Simulation summary

IrAlO4 [I41md]; DFT-r2SCAN; lattice parameter a: 6.271 Å; c-axis lattice parameter: 5.979 Å; crystallographic density Dx: 8.001 g cm⁻³; average nearest-neighbor distance: 1.890 Å
C6H10S2 [P2_1/c, #14], (001) in-plane biaxial strain of +1.5%; HSE06+D3; lattice parameter a: 5.334 Å; unit cell dimension b: 14.05 Å; c-axis lattice parameter: 11.41 Å; crystallographic density Dx: 1.224 g cm⁻³; average nearest-neighbor distance: 1.169 Å; minimum first-shell coordination distance d_min of C: 1.082 Å
S2 Se2 V1 Zr1 [P-3m1, #164]; rev-vdW-DF2; lattice parameter a: 3.528 Å; c-axis lattice parameter: 11.78 Å; crystallographic density Dx: 4.763 g cm⁻³; average nearest-neighbor distance: 2.534 Å; minimum first-shell coordination distance d_min of Zr: 2.544 Å; longest Zr bond length in the first coordination shell: 2.544 Å
chalcopyrite MgGeP2, (001) in-plane biaxial strain of +3%; DFT-HSE06; lattice parameter a: 5.926 Å; c-axis lattice parameter: 10.16 Å; crystallographic density Dx: 2.957 g cm⁻³; average nearest-neighbor distance: 2.395 Å; minimum first-shell coordination distance d_min of Ge: 2.335 Å; longest Ge bond length in the first coordination shell: 2.335 Å; vs measured: unstrained MgGeP2 (sphalerite, F-43m): density 2.92 g/cm³ (298 K, X-ray)
Al10 Ti1 W1 [P312, #149], (0001) in-plane biaxial strain of +1%; DFT-PBEsol; lattice parameter a: 4.951 Å; c-axis lattice parameter: 8.909 Å; crystallographic density Dx: 4.403 g cm⁻³; average nearest-neighbor distance: 2.757 Å; minimum first-shell coordination distance d_min of Ti: 2.788 Å; longest Ti bond length in the first coordination shell: 2.859 Å
Mo1 N1 Ta1 [P4/nmm, #129]; DFT-r2SCAN; lattice parameter a: 3.081 Å; c-axis lattice parameter: 7.829 Å; crystallographic density Dx: 13.00 g cm⁻³; average nearest-neighbor distance: 2.196 Å; vs measured: a = 3.081, c = 7.8 Å (diffraction)
Co2 Ni1 W1 [P4/mmm, #123]; DFT-r2SCAN; lattice parameter a: 3.625 Å; c-axis lattice parameter: 3.470 Å; crystallographic density Dx: 13.13 g cm⁻³; average nearest-neighbor distance: 2.509 Å; minimum first-shell coordination distance d_min of Ni: 2.509 Å; longest Ni bond length in the first coordination shell: 2.563 Å
Fe1 V15 [Cmmm, #65], at a pressure of 8 GPa; DFT-r2SCAN; lattice parameter a: 5.854 Å; unit cell dimension b: 8.263 Å; c-axis lattice parameter: 8.298 Å; crystallographic density Dx: 6.785 g cm⁻³; average nearest-neighbor distance: 2.513 Å; minimum first-shell coordination distance d_min of V: 2.480 Å
Hf1 Se6 Sn1 Zr1 [P3m1, #156], at a pressure of 1 GPa; DFT-PBEsol; lattice parameter a: 4.710 Å; c-axis lattice parameter: 11.21 Å; crystallographic density Dx: 6.646 g cm⁻³; average nearest-neighbor distance: 2.714 Å; minimum first-shell coordination distance d_min of Zr: 2.601 Å; longest Zr bond length in the first coordination shell: 2.862 Å
S2 Sb1 [C2/m, #12], initially C2/m; r²SCAN+D3(BJ); lattice parameter a: 15.28 Å; unit cell dimension b: 3.902 Å; c-axis lattice parameter: 11.56 Å; crystallographic density Dx: 4.329 g cm⁻³; average nearest-neighbor distance: 2.332 Å; angle β between the conventional lattice vectors a and c: 124.1 °
Mo1 Si4 Ta2 Ti1 [Pmm2, #25], under uniaxial strain of -1% in the [010] direction; DFT-r2SCAN; lattice parameter a: 3.003 Å; unit cell dimension b: 7.833 Å; c-axis lattice parameter: 5.200 Å; crystallographic density Dx: 8.389 g cm⁻³; average nearest-neighbor distance: 2.579 Å; minimum first-shell coordination distance d_min of Mo: 2.546 Å
C4H4O2 [P21]; HSE06+D3; lattice parameter a: 3.855 Å; unit cell dimension b: 7.062 Å; c-axis lattice parameter: 7.630 Å; crystallographic density Dx: 1.371 g cm⁻³; average nearest-neighbor distance: 1.124 Å; angle β between the conventional lattice vectors a and c: 101.3 °; vs measured: a = 3.942, b = 7.11, c = 7.878 Å (single crystal, 298 K, single-crystal X-ray diffraction, on the paper's own axes)
Ruddlesden–Popper Sr3Ru2O7 [I4/mmm, #139]; DFT-r2SCAN; lattice parameter a: 3.939 Å; c-axis lattice parameter: 20.30 Å; crystallographic density Dx: 6.084 g cm⁻³; average nearest-neighbor distance: 2.121 Å; minimum first-shell coordination distance d_min of Sr: 2.443 Å; longest Sr bond length in the first coordination shell: 2.796 Å; vs measured: a = 3.88, c = 20.68 Å
Al1 As1 S1 Si1 [P3m1, #156], (0001) in-plane biaxial strain of -0.5%; HSE06+D3; lattice parameter a: 3.610 Å; c-axis lattice parameter: 8.053 Å; crystallographic density Dx: 2.961 g cm⁻³; average nearest-neighbor distance: 2.333 Å; minimum first-shell coordination distance d_min of Al: 2.307 Å; longest Al bond length in the first coordination shell: 2.428 Å
Co2Al3 [P63/mmc], at 6 GPa; DFT-r2SCAN; lattice parameter a: 3.893 Å; c-axis lattice parameter: 10.49 Å; crystallographic density Dx: 4.797 g cm⁻³; average nearest-neighbor distance: 2.287 Å; Co-site bond length averaged over the 8 nearest neighbours: 2.382 Å
Cu1 In5 Ni2 [Imm2, #44]; DFT-r2SCAN; lattice parameter a: 3.061 Å; unit cell dimension b: 4.233 Å; c-axis lattice parameter: 24.34 Å; crystallographic density Dx: 7.950 g cm⁻³; average nearest-neighbor distance: 2.707 Å; minimum first-shell coordination distance d_min of In: 2.613 Å
Te2O2SeS [Pm], +2% biaxial strain in the (001) plane; HSE06+D3 (remark: doubtful: two programs disagree under rev-vdW-DF2); lattice parameter a: 4.503 Å
Al12 Mo1 Nb2 [Cm, #8], under uniaxial strain of -0.5% in the [010] direction; DFT-r2SCAN; lattice parameter a: 5.319 Å; unit cell dimension b: 17.85 Å; c-axis lattice parameter: 5.268 Å; crystallographic density Dx: 4.079 g cm⁻³; average nearest-neighbor distance: 2.645 Å; minimum first-shell coordination distance d_min of Mo: 2.584 Å
Ba3 Cu2 O5 S2 Sc2 [I4/mmm, #139], (110) in-plane biaxial strain of +0.5%; DFT-r2SCAN; lattice parameter a: 4.150 Å; c-axis lattice parameter: 27.33 Å; crystallographic density Dx: 5.455 g cm⁻³; average nearest-neighbor distance: 2.316 Å; minimum first-shell coordination distance d_min of Ba: 2.694 Å; longest Ba bond length in the first coordination shell: 3.082 Å; vs measured: unstrained Ba3 Cu2 O5 S2 Sc2 (I4/mmm): a = 4.145, c = 27.124 Å (synchrotron powder XRD)
Al1 Cs1 Te2 [Immm, #71], at a pressure of 2 GPa; DFT-HSE06; lattice parameter a: 6.357 Å; unit cell dimension b: 7.791 Å; c-axis lattice parameter: 12.04 Å; crystallographic density Dx: 4.624 g cm⁻³; average nearest-neighbor distance: 2.865 Å; minimum first-shell coordination distance d_min of Cs: 3.675 Å
Al4 Au2 Cu1 [C2/m, #12], at a pressure of 1 GPa; DFT-PBEsol; lattice parameter a: 11.86 Å; unit cell dimension b: 3.928 Å; c-axis lattice parameter: 5.343 Å; crystallographic density Dx: 8.102 g cm⁻³; average nearest-neighbor distance: 2.493 Å; mean distance between the Al site and its first-shell neighbors: 2.785 Å
C6H11NO2 [Pna21], at 4 GPa; r²SCAN+D3(BJ); lattice parameter a: 10.40 Å; unit cell dimension b: 5.876 Å; c-axis lattice parameter: 8.845 Å; crystallographic density Dx: 1.587 g cm⁻³; average nearest-neighbor distance: 1.107 Å; minimum first-shell coordination distance d_min of O: 1.255 Å
In3Ga4AlP8 [Pm]; DFT-r2SCAN; lattice parameter a: 7.967 Å; unit cell dimension b: 3.971 Å; c-axis lattice parameter: 11.25 Å; crystallographic density Dx: 4.189 g cm⁻³; average nearest-neighbor distance: 2.393 Å; angle β between the conventional lattice vectors a and c: 90.09 °
ordered Zr0.5Ti0.5O2 [I4_1md, #109], at a pressure of 3 GPa; DFT-PBEsol; lattice parameter a: 6.646 Å; c-axis lattice parameter: 6.178 Å; crystallographic density Dx: 4.944 g cm⁻³; average nearest-neighbor distance: 1.958 Å; minimum first-shell coordination distance d_min of Zr: 2.050 Å; longest Zr bond length in the first coordination shell: 2.091 Å; vs measured: Zr0.5Ti0.5O2 (orthorhombic, Pbcn) at ambient pressure: density 5.15 g/cm³ (theoretical density from unit cell)
Bi2 Cl1 S3 Sc1 Se1 [Cm, #8], (001) in-plane biaxial strain of +0.75%; DFT-HSE06; lattice parameter a: 12.78 Å; unit cell dimension b: 3.862 Å; c-axis lattice parameter: 9.616 Å; crystallographic density Dx: 5.455 g cm⁻³; average nearest-neighbor distance: 2.691 Å; minimum first-shell coordination distance d_min of Cl: 3.150 Å
Cu1 P4 Pd3 Sr2 [P-4m2, #115], (001) in-plane biaxial strain of -3%; DFT-r2SCAN; lattice parameter a: 4.154 Å; c-axis lattice parameter: 10.12 Å; crystallographic density Dx: 6.488 g cm⁻³; average nearest-neighbor distance: 2.588 Å; minimum first-shell coordination distance d_min of P: 2.412 Å; longest P bond length in the first coordination shell: 2.485 Å
L10 VRh; DFT-r2SCAN; lattice parameter a: 2.719 Å; c-axis lattice parameter: 3.624 Å; crystallographic density Dx: 9.534 g cm⁻³; average nearest-neighbor distance: 2.642 Å; minimum first-shell coordination distance d_min of Rh: 2.642 Å; longest Rh bond length in the first coordination shell: 2.719 Å; vs measured: a = 2.749, c = 3.595 Å (diffraction)
Bi1 Fe2 Pd9 [I4/mmm, #139], at a pressure of 7.5 GPa; DFT-PBEsol (remark: not the ground state); lattice parameter a: 5.471 Å; c-axis lattice parameter: 23.11 Å; crystallographic density Dx: 12.28 g cm⁻³; average nearest-neighbor distance: 2.690 Å; minimum first-shell coordination distance d_min of Bi: 2.736 Å; longest Bi bond length in the first coordination shell: 2.783 Å
Au1 F6 V1 [R-3, #148], under uniaxial strain of +2% in the [0001] direction; DFT-HSE06; lattice parameter a: 5.422 Å; c-axis lattice parameter: 15.26 Å; crystallographic density Dx: 4.640 g cm⁻³; average nearest-neighbor distance: 1.870 Å; minimum first-shell coordination distance d_min of Au: 2.487 Å; longest Au bond length in the first coordination shell: 2.487 Å
Ta2 Te3 [C2/m, #12], (001) in-plane biaxial strain of +0.5%; r²SCAN+D3(BJ); lattice parameter a: 14.67 Å; unit cell dimension b: 3.534 Å; c-axis lattice parameter: 12.25 Å; crystallographic density Dx: 9.321 g cm⁻³; average nearest-neighbor distance: 2.800 Å; minimum first-shell coordination distance d_min of Te: 2.773 Å; vs measured: Ta2 Te3 (C2/m): b = 3.5, c = 12.237 Å (powder, Guinier X-ray diffraction, on the paper's own axes)
Cu7 Pt5 [Cm, #8], (001) in-plane biaxial strain of -1.5%; DFT-r2SCAN; lattice parameter a: 11.12 Å; unit cell dimension b: 3.704 Å; c-axis lattice parameter: 8.501 Å; crystallographic density Dx: 14.99 g cm⁻³; average nearest-neighbor distance: 2.559 Å; minimum first-shell coordination distance d_min of Pt: 2.559 Å
thiourea phase I (CH4N2S), at a pressure of 1 GPa; HSE06+D3; lattice parameter a: 8.336 Å; unit cell dimension b: 5.418 Å; c-axis lattice parameter: 7.144 Å; crystallographic density Dx: 1.567 g cm⁻³; average nearest-neighbor distance: 1.138 Å; minimum first-shell coordination distance d_min of N: 1.010 Å; vs measured: CH4N2S (Pmc21): a = 8.519 Å (123 K, diffraction, on the paper's own axes)